PET-OMat-S (machine-learned potential) predicts that HfSb (space group P213, cubic) has a mean atomic volume of 22.3 Å3/atom.

PET-OMat-S (machine-learned potential) predicts that CaInSn (space group P63/mmc, hexagonal) (pressure: 1 GPa) has a mean atomic volume of 27.2 Å3/atom.

DFT (PBEsol) gives In3Y4BN8 (space group P3m1, trigonal) (pressure: 5 GPa) a mean atomic volume of 15.1 Å3/atom.

vdW-DF3-opt2 predicts that simple cubic Bi (space group Pm-3m) has a mean atomic volume of 34.5 Å3/atom. As measured, Bi (R-3m) has a volume of 35.38 Å³/atom (diffraction).

SOGGA gives CrV2WN4 (space group P-6m2, hexagonal) (uniaxially strained by +3% along [0001]) a mean atomic volume of 8.8 Å3/atom.

r2SCAN meta-GGA predicts that Zr6CuGa2 (space group P-62m, hexagonal) has a mean atomic volume of 20.2 Å3/atom.

DFT (PBEsol) gives ZrPd6Ga (space group Cmmm, orthorhombic) (ordered Cmmm structure) (remark: doubtful: it relaxed to a cell whose proportions differ from the given one's by over 8%) a mean atomic volume of 15.0 Å3/atom.

MACE-MPA-0 (machine-learned potential) gives Ag10Au2In3Sn (space group Pmmm, orthorhombic) a mean atomic volume of 19.1 Å3/atom.